Computed values

Compound, Symmetry, System, Method, Remark, Result, expt.
Ti₄AlC₂Bi, P-6m2, -, GGA-PBE, -, electronic density of states near the Fermi level (within about 0.2 eV) 0.440 states/eV per atom, -
BaSnP2O8, C2/m, +2.4% uniaxial strain along [001], HSE06@PBE, -, calculated Eg 5.82 eV, "unstrained BaSnP2O8 (C2/m): optical gap 3.65 eV (UV absorption edge, UV-Vis absorption)"
AuKSeO₆, P312, at 12 GPa, PBEsol+D3(BJ), -, reciprocal of the direction-averaged inverse hole effective mass 2.663 m_e, -
In₃AsSb₂, I-4m2, -, PET-MAD-S 1.6 (machine-learned potential), -, E_f -0.27 eV/atom, -
hexagonal La₂O₂S, -, +1.2% uniaxial strain along [0001], GGA-PBEsol, -, "reciprocal of the direction-averaged inverse hole effective mass 1.452 m_e; E(ε) − E(0) 1.006 meV per atom; σ (uniaxial, tension positive) 1.496 GPa", -
Hf₂Ge, I4/mcm, -1% biaxial strain in the (001) plane, GGA-PBE, doubtful, E(ε) − E(0) 3.891 meV per atom, -
Tl2SiF6, Fm-3m, -, LDA, -, calculated Eg 4.45 eV, -
AlFeLa₂O₆, R-3, +1.2% uniaxial strain along [1-100], GGA-PBEsol, doubtful, reciprocal of the direction-averaged inverse hole effective mass 1.760 m_e, -
VScAs₃I₃, Pm, -1.2% biaxial strain in the (001) plane, PBE+D3(BJ), -, electronic density of states near the Fermi level (within about 0.2 eV) 0.447 states/eV per atom; spin polarisation in the vicinity of the Fermi level 64.89 %; maximum local spin moment 1.999 μ_B; E(ε) − E(0) 1.849 meV per atom; mean biaxial stress (tension positive) -0.897 GPa, -
GeSi7, P-43m, "-2.25% biaxial strain in the (001) plane, other dimensions held", LDA, without LO-TO splitting, top zone-centre optical mode 529 1/cm, -
ScBi2FeO6, R3, "+2.25% biaxial strain in the (0001) plane, other dimensions held", LDA+U, not the ground state, net spin moment 0.50 μ_B/atom, -
GeSi₄C, Imm2, -, GGA-PBEsol, -, electronic density of states near the Fermi level (within about 0.2 eV) 0.077 states/eV per atom, -
Sn₂Co₃Te₂, R-3m, -, GGA-PBE, -, electronic density of states near the Fermi level (within about 0.2 eV) 0.775 states/eV per atom, -
MgPbS₂, R3m, at 1.5 GPa, rev-vdW-DF2, -, cell length a 4.032 Å; c-axis length 23.16 Å; volumetric mass density 4.516 g/cc; mean NN distance 2.522 Å; distance from lead to the closest atom in its first coordination shell 2.742 Å; distance from Pb to its farthest first-shell neighbor 2.742 Å, -
rock-salt ScS, Fm-3m, -, GGA-PBEsol, -, electronic density of states near the Fermi level (within about 0.2 eV) 0.504 states/eV per atom; mean Fermi velocity ⟨vF⟩ 7.556 10⁵ m/s, -
Ge₂Sn₃Si₃, R3m, at 1.5 GPa, GGA-PBEsol, -, relative change in volume ΔV/V0 -2.253 %, -
CrBiS₂Br₂, Pmm2, "+3.6% uniaxial strain along [010], other dimensions held", rev-vdW-DF2, -, "electronic density of states near the Fermi level (within about 0.2 eV) 0.267 states/eV per atom; spin polarisation in the vicinity of the Fermi level 99.44 %; maximum local spin moment 3.023 μ_B; E(ε) − E(0) 7.668 meV per atom; σ (uniaxial, tension positive) 2.659 GPa", -
MnFeCo2, P2/m, -, GGA-PBEsol, doubtful: it includes the strain energy of another functional's geometry, E_f 0.11 eV/atom, -
B1 ScN, -, +2% biaxial strain in the (001) plane, GGA-PBE, -, E(ε) − E(0) 11.16 meV per atom; mean biaxial stress (tension positive) 7.623 GPa, -
Fe₃MnGe₈, C222, +2% uniaxial strain along [010], LDA, -, distance from Ge to its farthest first-shell neighbor 3.127 Å; mean strain normal to the load axis -0.418 %, -
CoScLiH₅, P4/nmm, +3% biaxial strain in the (001) plane, HSE, "doubtful: the step to a band edge, which was taken from another method's bands, may not hold here", calculated Eg 1.21 eV, -
HfTiNbVN4, P2/m, on the lattice of HfTiTaNbN4, r²SCAN, doubtful, net spin moment 0.13 μ_B/atom, -
α-GaPO4, P3121, +3% shear strain between [1-100] and [0001], GGA-PBEsol, -, calculated minimum vertical band gap 4.655 eV, unstrained GaPO4 (P3121): band gap 7.1 eV
NaBr₂Cl, P4/mmm, -, PET-MAD-S 1.6 (machine-learned potential), -, lowest zone-centre optic mode frequency (negative when imaginary) 22.88 1/cm, -
TiGe, F-43m, -, PET-OMAD-S (machine-learned potential), doubtful: the cell is unstable against strain in DFT, C11 54.08 GPa; C12 66.87 GPa; C44 -14.42 GPa, -
WNi2Al, Fm-3m, on the lattice of TiNi2Al, PET-OMat-S (machine-learned potential), -, lowest zone-centre optic mode frequency (negative when imaginary) 143.5 1/cm, -
AgAuV2O4, Ama2, -, PBE+U, -, maximum local spin moment 1.890 μ_B, -
Zn₂Na₂CSe, P4mm, -1.2% uniaxial strain along [001], vdW-DF-cx, -, average electron effective mass 0.12 m_e, -
Ti₂CaBaO₆, P4/mmm, -, GGA-PBEsol, -, volumetric mass density 5.105 g/cc; mean NN distance 2.100 Å; cell length a 3.919 Å; c-axis length 7.819 Å; mean Ca-site bond distance (CN = 12) 2.720 Å, -
WNb₃O₈, P2/m, -, PET-MAD-S 1.6 (machine-learned potential), -, isotropic shear modulus μ (Hill approximation) 79.12 GPa; Hill Young's modulus EH 212.2 GPa; VRH Poisson's ratio 0.341; polycrystalline longitudinal elastic wave velocity vl 6.814 km/s; transverse wave speed cT in a polycrystalline solid 3.348 km/s; elastic-constant Debye temperature TD 494.8 K, -
In₂Sc₂YN₅, Cmmm, -, GGA-PBE, -, E_f -0.92 eV/atom, -
SnSiGe₂, P-4m2, +2% biaxial strain in the (001) plane, GGA-PBE, -, E(ε) − E(0) 6.380 meV per atom; mean biaxial stress (tension positive) 1.972 GPa, -